Computed values

Crystal & Symmetry & measured & Method & Theoretical SOC-corrected minimum direct gap [eV] \\
\hline
Co4 S8 Sn1 & F$\bar{4}$3m, cubic & - & DFT-r2SCAN & 0.86 \\
Au1 Nb1 O8 P2 & C2/m, monoclinic & - & DFT-r2SCAN & 1.45 \\
Nb1 Rb1 Te2 & P$\bar{6}$m2, hexagonal & - & r2SCAN+rVV10 & 0.77 \\
Ba7Sn(BO3)6 & R-3 & - & DFT-r2SCAN & 4.39 \\
ordered Hg$_{0.5}$Zn$_{0.5}$S & P$\bar{4}$m2, tetragonal & - & DFT-r2SCAN & 0.89 \\
Ag2 Se1 Sn1 Te2 & Cmc2$_{1}$, orthorhombic & - & r2SCAN+rVV10 & 0.10 \\
SnS2 & R-3m & SnS2 (P-3m1): smallest direct gap 2.88 eV (optical measurement) & r2SCAN+rVV10 & 1.98 \\
Hf1 N4 Zr2 & Cmcm, orthorhombic & - & DFT-r2SCAN & 0.48 \\
Ag1 Rb2 S4 Ta1 & Fddd, orthorhombic & - & r2SCAN+rVV10 & 2.79 \\
O4 Tl3 V1 & Imm2, orthorhombic & - & DFT-r2SCAN & 2.77 \\
Ag1 S1 Te1 & P1, triclinic & - & r2SCAN+rVV10 & 0.58 \\
MgTa2O6 & P321 & MgTa2O6 (P42/mnm): optical gap 4.28 eV (at an unstated temperature, from the absorption edge in transmission, on a single crystal) & DFT-r2SCAN & 4.08 \\
Rb2PdTe2 & Immm & - & r2SCAN+rVV10 & 1.36 \\
N2 Na1 Ta1 & R$\bar{3}$m, rhombohedral & - & DFT-r2SCAN & 2.12 \\
Ba2TaN3 & C2/c & - & DFT-r2SCAN & 2.37 \\
F8 Si1 Sn2 & C2/m, monoclinic & - & r2SCAN+rVV10 & 4.56 \\